Calculated properties

When natrite (Na$_2$CO$_3$) is calculated with PET-OMAD-S (machine-learned potential), the average volume per atom is 12 Å³/atom. In experiments on Na2CO3 (C2/m), the volume is 11.56 Å³/atom (295 K, diffraction).